According to r2SCAN+rVV10, Nb$_3$AsTe$_3$ (No. 176) has a volume of 24.0 Å³ per atom. According to r2SCAN, chalcopyrite copper gallium selenide has a volume of 21.8 Å³ per atom. When CuGaSe2 (I-42d) is measured, the volume is 21.76 Å³/atom (293 K, diffraction). According to r2SCAN, HfSnO$_4$ (No. 65) has a volume of 12.3 Å³ per atom. According to r2SCAN, hexagonal YMn6Sn4Ge2 (P6/mmm) has a volume of 17.9 Å³ per atom. According to r2SCAN+rVV10, Ti$_2$NbBi (No. 131) has a volume of 18.7 Å³ per atom. At the r2SCAN+U+rVV10 level, hexagonal lithium peroxide (No. 194) shows a volume of 7.9 Å³ per atom. In the lab, it shows a volume of 8.37 Å³/atom (diffraction). At the r2SCAN level, palladium monosilicide (No. 198) shows a volume of 14.2 Å³ per atom. Measurements on PdSi (Pnma) find a volume of 14.65 Å³/atom (diffraction). At the r2SCAN+rVV10 level, BiCdS$_2$Cl (No. 62) shows a volume of 23.6 Å³ per atom. In the lab, it shows a volume of 23.76 Å³/atom (293 K, diffraction). At the r2SCAN+U level, NaCrGe2O6 (C2/c) shows a volume of 11.4 Å³ per atom. Measurements on NaCrGe2O6 (C2/c) find a volume of 11.41 Å³/atom (295 K, diffraction). According to r2SCAN+U, Sc2TiO5 (Cmcm) has a volume of 12.5 Å³ per atom. At the r2SCAN level, Hf7N8 (P-1) shows a volume of 12.2 Å³ per atom. According to r2SCAN, orthorhombic Ni2CuB (Cmcm) has a volume of 9.4 Å³ per atom.